{"compound": "K2Be2TeS4", "space_group": "Cmcm", "method": "HSE06", "calculated least direct gap [eV]": 2.53}
{"compound": "CuInSnTe4", "space_group": "I-4", "method": "HSE06", "calculated least direct gap [eV]": 0.70}
{"compound": "Tl2DyCuSe3", "space_group": "R3m", "method": "HSE06", "remark": "4f levels left out", "calculated least direct gap [eV]": 1.83}
{"compound": "BiSbO3", "space_group": "F-43m", "method": "HSE06", "calculated least direct gap [eV]": 3.88}
{"compound": "AgAlCl4", "space_group": "Pmn21", "method": "r2SCAN+rVV10", "calculated least direct gap [eV]": 3.54}
{"compound": "Sr2RhH5", "space_group": "I4mm", "method": "HSE06", "calculated least direct gap [eV]": 1.30}
{"compound": "LuAlF6", "space_group": "Pn-3", "method": "HSE06", "calculated least direct gap [eV]": 9.68}
{"compound": "BaMn2Sb2", "space_group": "P-3m1", "method": "HSE06", "calculated least direct gap [eV]": 1.78, "experiment": "BaMn2Sb2 (tetragonal ThCr2Si2-type, I4/mmm): band gap 0.41 eV (four-probe electrical resistivity)"}
{"compound": "KAgBi2S4", "space_group": "R-3m", "method": "HSE06", "calculated least direct gap [eV]": 2.08}
{"compound": "TmCuO3", "space_group": "R3c", "method": "r²SCAN", "remark": "4f levels left out", "calculated least direct gap [eV]": 0.98}
{"compound": "Ba2PbCeO6", "space_group": "R-3", "method": "HSE06", "calculated least direct gap [eV]": 3.73}
{"compound": "Cu3I2Cl", "space_group": "Imm2", "method": "HSE06", "calculated least direct gap [eV]": 2.47}
{"compound": "Mg3Ga2Si3N8", "space_group": "P-4", "method": "HSE06", "calculated least direct gap [eV]": 4.75}
{"compound": "LiMgVO4", "space_group": "Cmcm", "method": "HSE06", "calculated least direct gap [eV]": 5.21, "experiment": "band gap 3.43 eV (powder, UV-Vis diffuse reflectance)"}
{"compound": "SnF4", "space_group": "I4/mmm", "method": "HSE06", "calculated least direct gap [eV]": 5.86}
{"compound": "BiBrF2", "space_group": "P21/m", "method": "HSE06", "calculated least direct gap [eV]": 3.17}
{"compound": "InGeSbO6", "space_group": "P42nm", "method": "HSE06", "calculated least direct gap [eV]": 2.74, "density [g/cm³]": 6.73, "energy above competing phases [meV/atom]": 46}
{"compound": "NH4NO3", "space_group": "Cmm2", "method": "HSE06", "calculated least direct gap [eV]": 5.26}
{"compound": "In3AlAs2Te3", "space_group": "Cm", "method": "HSE06", "calculated least direct gap [eV]": 0.62, "density [g/cm³]": 5.21, "energy above competing phases [meV/atom]": 21}
{"compound": "Tl3TaSe4", "space_group": "I-43m", "method": "HSE06", "calculated least direct gap [eV]": 2.78}
{"compound": "NaCl3", "space_group": "R-3m", "method": "r²SCAN", "calculated least direct gap [eV]": 2.63}
{"compound": "PbIBr", "space_group": "Pnma", "method": "r2SCAN+rVV10", "calculated least direct gap [eV]": 3.00}
{"compound": "Rb2InCrBr6", "space_group": "P-1", "method": "HSE06", "calculated least direct gap [eV]": 1.61}
{"compound": "SrZnGeO4", "space_group": "I-4", "method": "HSE06", "calculated least direct gap [eV]": 4.77}
{"compound": "LuBiS3", "space_group": "R3c", "method": "HSE06", "calculated least direct gap [eV]": 2.66}
{"compound": "AuCrGeS4", "space_group": "P2/m", "method": "r²SCAN", "calculated least direct gap [eV]": 0.74}
{"compound": "Sb2Se2S", "space_group": "R-3m", "method": "HSE06", "calculated least direct gap [eV]": 0.16, "experiment": "Sb2Se2S (alloy, Pnma): band gap 1.25 eV (nanostructure, optical absorption)"}
{"compound": "MgWO4", "space_group": "I41/a", "method": "HSE06", "calculated least direct gap [eV]": 4.51, "experiment": "MgWO4 (wolframite, P2/c): band gap 4.06 eV (direct, optical absorption)"}
{"compound": "LiSrP", "space_group": "P-6m2", "method": "HSE06", "calculated least direct gap [eV]": 1.77, "density [g/cm³]": 3.11, "energy above competing phases [meV/atom]": 88}
{"compound": "Zn2P2Se6", "space_group": "C2/m", "method": "HSE06+D3", "calculated least direct gap [eV]": 2.49, "density [g/cm³]": 5.08, "energy above competing phases [meV/atom]": -30}
{"compound": "PdPtGe2Se2", "space_group": "P21", "method": "HSE06", "calculated least direct gap [eV]": 1.02}
{"compound": "Tl2ReNCl4", "space_group": "P4mm", "method": "HSE06", "calculated least direct gap [eV]": 1.89}